First-principles data

In the lab, CaCd2P2 (P-3m1) shows a band gap of 1.58 eV (powder, photoluminescence). We ran GW (G₀W₀@PBE) on CaCd2P2 (P-3m1) and found that its theoretical Eg^dir is 1.528 eV.

When Zn4MnSe4Te (I-4) is calculated with LDA, the total magnetic moment per atom is 0.50 μB per atom.

We ran HSE06 on Ta3AgAu (Fmm2) (ordered, space group I4mm) and found that its electronic density of states near the Fermi level (within about 0.4 eV) is 0.464 states/eV per atom.

When Pt5Pd2Zn (I4/mmm) (+1.2% biaxial strain in the (100) plane) is calculated with r2SCAN, the V/N is 15.1 Å³/atom.

We ran r2SCAN on RbKCu2F6 (I422) (at 4 GPa) and found that its V/N is 12.7 Å³/atom.

We ran rev-vdW-DF2 on HfSn3S4Se2Te2 (Cm) ((001) plane strained biaxially by -1.6%) and found that its V/N is 25.9 Å³/atom.

We ran PET-OMat-S (machine-learned potential) on Fe7Co5PdNi (P4mm) and found that its C44 is 107.9 GPa, its ν_VRH is 0.353, its aggregate compressional wave velocity VP is 5.324 km s⁻¹, its shear sound speed (polycrystalline) is 2.535 km s⁻¹ and its Debye temperature ΘD from the average sound velocity is 372.8 K.

When Na2UO3 (C2/m) is calculated with PBEsol, the theoretical density is 6.553 g cm⁻³, the average nearest-neighbor distance is 2.305 Å, the cell parameter a is 5.961 Å, the b-axis lattice constant is 10.21 Å, the c-axis length is 5.894 Å and the β angle of the conventional unit cell is 110.2 deg.

We ran HSE12s on V2Pt2Se5Te3 (P3m1) (ferromagnetic) and found that its theoretical VBM–CBM gap is 0.00 eV.

We ran PBEsol on Fe3Co4Pd (Pm) ((001) plane strained biaxially by +1.5%) and found that its electronic density of states near the Fermi level (within about 0.2 eV) is 0.898 states/eV per atom, its spin polarization ratio near the Fermi energy is -65.62 %, its maximum local spin moment is 2.655 μB, its E(ε) − E(0) is 2.419 meV/atom and its average in-plane normal stress (+ tensile, − compressive) is 2.216 GPa.

We ran MACE-MPA-0 (machine-learned potential) on InAl3BAs5 (R3m) and found that its lowest q = 0 optical phonon frequency ν_opt (minus sign if imaginary) is 37.19 cm⁻¹.

We ran MACE-MPA-0+D3(BJ) (machine-learned potential) on C6H12N2S4 (P-1) (at 4 GPa) (remark: without LO-TO splitting) and found that its ω_max(Γ) is 3167 cm⁻¹.

When AlGa3Te3Se (Cm) is calculated with rev-vdW-DF2 (remark: doubtful: it relaxed to a cell whose proportions differ from the given one's by over 8%), the theoretical Eg^dir is 0.567 eV.

When Cr2Cu3Ge (P63/mmc) is calculated with SevenNet-0 (machine-learned potential) (remark: not the ground state), the arithmetic mean of the Voigt and Reuss shear moduli is 53.87 GPa, the E_Hill is 138.0 GPa, the C11 is 200.0 GPa, the C12 is 84.07 GPa, the C13 is 53.21 GPa and the C33 is 173.3 GPa.

When 1T-HfS2 is calculated with rev-vdW-DF2, the C13 is 8.56 GPa, the C33 is 40.57 GPa, the C44 is 11.47 GPa and the ν_VRH is 0.213.

When Zr2TaS5Te (Cm) (-1% biaxial strain in the (001) plane) is calculated with HSE06+D3(BJ), the theoretical VBM–CBM gap is 0.00 eV.

We ran PBEsol on LaCo2B2 (I4/mmm) and found that its enthalpy of formation is -0.51 eV per atom.

We ran r²SCAN+D3(BJ) on Ga5Al3Se7S (P3m1) (+1.5% shear strain between [11-20] and [0001]) and found that its harmonic average of the effective mass of holes over crystal directions is 0.612 m_0, its E(ε) − E(0) is 0.152 meV/atom and its τ is 0.135 GPa.

We ran rev-vdW-DF2 on VPt3Se6Te2 (P3m1) (-2% uniaxial deformation along [11-20]) (remark: doubtful: the cells may differ in a second way, such as a distortion that only some of them made, so their differences needn't come from the stated change) and found that its electronic density of states near the Fermi level (within about 0.4 eV) is 0.472 states/eV per atom.

We ran v2-sregTM on CsUAuTe3 (Cmcm) ((010) plane strained biaxially by +1.2%) and found that its electronic density of states near the Fermi level (within about 0.4 eV) is 0.442 states/eV per atom, its spin polarization ratio near the Fermi energy is 95.50 % and its maximum local spin moment is 2.186 μB.

We ran r2SCAN on Ti3NbB4 (R-3m) and found that its electronic density of states near the Fermi level (within about 0.2 eV) is 0.472 states/eV per atom.

We ran r2SCAN on Au2Al2C3 (R3m) and found that its cell parameter a is 3.397 Å, its c-axis length is 28.13 Å, its theoretical density is 8.577 g cm⁻³ and its average nearest-neighbor distance is 2.005 Å.

We ran HSE06 on LaCu4Sn2 (I4/mcm) and found that its C33 is 214.6 GPa, its C44 is 41.27 GPa, its ν_VRH is 0.308, its aggregate compressional wave velocity VP is 4.231 km s⁻¹, its shear sound speed (polycrystalline) is 2.227 km s⁻¹ and its Debye temperature ΘD from the average sound velocity is 280.4 K.

When Ba2HfO4 (I4/mmm) (at 15 GPa) is calculated with MACE-MPA-0+D3(BJ) (machine-learned potential), the V/N is 15.2 Å³/atom.

We ran MN12-L on Hf4PtPd (P4/mmm) (+1.5% biaxial strain in the (001) plane) and found that its electronic density of states near the Fermi level (within about 0.2 eV) is 0.502 states/eV per atom.

When Cu2CdO4 (I41/a) is calculated with HSE06, the enthalpy of formation is -0.61 eV per atom.

When C4H8I4Sn (P-421c) is calculated with CHGNet 0.3.0+D3(BJ) (machine-learned potential), the lowest q = 0 optical phonon frequency ν_opt (minus sign if imaginary) is -26.19 cm⁻¹.

We ran PBEsol on Nb3Ag (Pm-3n) and found that its lowest q = 0 optical phonon frequency ν_opt (minus sign if imaginary) is 93.43 cm⁻¹.

We ran PBEsol on Na2ReF6 (P-3m1) (remark: doubtful) and found that its harmonic average of the effective mass of holes over crystal directions is 4.522 m_0.

When HfFe4Pd (F-43m) is calculated with PET-OMat-S (machine-learned potential), the bulk modulus B is 128 GPa.

When Li2AuTaSe2S2 (Fmm2) is calculated with HSE06, the theoretical density is 5.419 g cm⁻³, the average nearest-neighbor distance is 2.383 Å, the cell parameter a is 8.080 Å, the b-axis lattice constant is 8.149 Å, the c-axis length is 11.43 Å and the average distance from the Au site to its 4 nearest neighbors is 2.584 Å.

When CH3N3O2S (P-1) is calculated with r²SCAN+rVV10 (remark: doubtful), the harmonic average of the effective mass of holes over crystal directions is 4.473 m_0.